Computed values

- TiAl (space group Pmma): r2SCAN meta-GGA calculated band gap 0.00 eV; vs lab value: TiAl (phase not stated): band gap = 0 eV (metallic, no gap)
- Rb2Ba3Cu2Sb2S10 (space group C2/m): HSE06 hybrid DFT calculated band gap 2.32 eV
- Li$_{4}$SrAs$_{2}$ (space group R$\bar{3}$m), start: HSE06: GW (G₀W₀@HSE06) calculated band gap 2.08 eV
- Ni$_{2}$ZnSn (space group Fm$\bar{3}$m): DFT (PBE) calculated band gap 0.00 eV
- LiBiO$_{2}$ (space group P4mm): HSE06 hybrid DFT calculated band gap 2.31 eV
- chalcopyrite MgSiP$_{2}$: DD-r2SCANH calculated band gap 2.24 eV; vs lab value: band gap = 2.03 eV (chalcopyrite)
- LiZnN (space group Pnma): HSE06 hybrid DFT calculated band gap 1.94 eV; vs lab value: LiZnN (F-43m): band gap = 1.98 eV (photoacoustic spectroscopy)
- KBeVO$_{4}$ (space group P$\bar{3}$m1): r2SCAN+rVV10 calculated band gap 3.61 eV
- AuTl$_{2}$ (space group I4/mcm): r2SCAN meta-GGA calculated band gap 0.00 eV; vs lab value: band gap = 0 eV (CuAl2 type (C16), metastable, a metal, no gap)
- Li$_{3}$TaO$_{4}$ (space group P2/c), start: r²SCAN: GW (G₀W₀@r2SCAN) calculated band gap 7.00 eV; vs lab value: Li3TaO4 (alloy, Fm-3m): band gap = 4.65 eV
- Ba3Lu2W2O12 (space group P-4m2): HSE06 hybrid DFT calculated band gap 3.96 eV
- PbHf$_{2}$O$_{5}$ (space group C2/m): HSE06 hybrid DFT calculated band gap 3.57 eV